{"formula": "ordered MgTe0.8Se0.2", "sg": "P3m1", "case": "P_Se", "xc": "the study of a defect (r2SCAN+rVV10, against HSE06's band edges, with one trapped carrier's self-interaction removed)", "E_f(defect) at EF = (EV + EC)/2 for the most favorable chemical potentials [eV]": 0.66}
{"formula": "CaSnO3", "sg": "Pnma", "xc": "HSE", "volume [Å^3/atom]": 12.3, "expt.": "volume = 12.42 Å³/atom (diffraction)"}
{"formula": "BaYCuTe3", "sg": "Cmcm", "xc": "r²SCAN", "net spin moment [μ_B/atom]": 0.00}
{"formula": "PrCo2As2", "sg": "I4/mmm", "case": "(1 0 5) facet", "xc": "r²SCAN", "WF [eV]": 3.45}
{"formula": "Cu6Ge", "sg": "R-3m", "case": "(0001) surface", "xc": "r²SCAN", "specific surface energy [J/m2]": 1.39}
{"formula": "Mg3Te2Se", "sg": "Cc", "case": "interstitial B", "xc": "r2SCAN+rVV10", "binding energy Eb of one inserted B atom [eV]": -4.41, "volume occupied by a single inserted B atom [Å³]": -1.5, "ΔM_tot of the cell on adding one B atom [μ_B]": 1}
{"formula": "ZrGeTe", "sg": "P4/nmm", "case": "(001) surface", "xc": "RPBE", "H adsorption energy (RPBE) [eV]": 0.91}
{"formula": "ordered W0.875Mo0.125", "sg": "Im-3m", "xc": "GGA-PBEsol", "crystal density [g cm⁻³]": 18.34, "E_compound − E_competing phases [meV/atom]": 8, "total density of states (TDOS) at EF [per eV per atom]": 0.43}